DFT results

* MnP-type PW in Pnma: MS1 V/N 14.4 Å³ per atom; vs lab value: volume 14.39 Å³/atom (diffraction)
* AgSn in Pm-3m: revTPSS V/N 21.1 Å³ per atom
* Br₂GeI in C2/m: HSE06+D3 V/N 42.1 Å³ per atom
* C3H5N9 in P-1, -1% biaxial strain in the (001) plane: rVV10 V/N 9.6 Å³ per atom; vs lab value: unstrained C3H5N9 (P-1): volume 9.92 Å³/atom (150 K, diffraction)
* TaW5 in C2/m: vdW-DF3-opt2 V/N 16.1 Å³ per atom
* C₂MgNa₂O₆ in R-3: DFT (PBEsol) V/N 10.4 Å³ per atom; vs lab value: volume 10.54 Å³/atom (diffraction)
* Hf5IrIn4 in P4/mmm: DFT (PBEsol) V/N 20.0 Å³ per atom
* Cd8S5SeTe2 in P2/m: DFT (PBEsol) V/N 21.9 Å³ per atom
* AuBiAs in P213: HSE06 hybrid DFT V/N 23.8 Å³ per atom
* Ca₂InPt₂ in Immm: r2SCAN+SOC V/N 22.5 Å³ per atom
* C₄H₆S₂ in P2₁/c: rVV10 V/N 11.4 Å³ per atom
* CoCuFeNi in Pmm2, -1.5% equibiaxial strain in (001): CHGNet 0.3.0 (machine-learned potential) V/N 11.1 Å³ per atom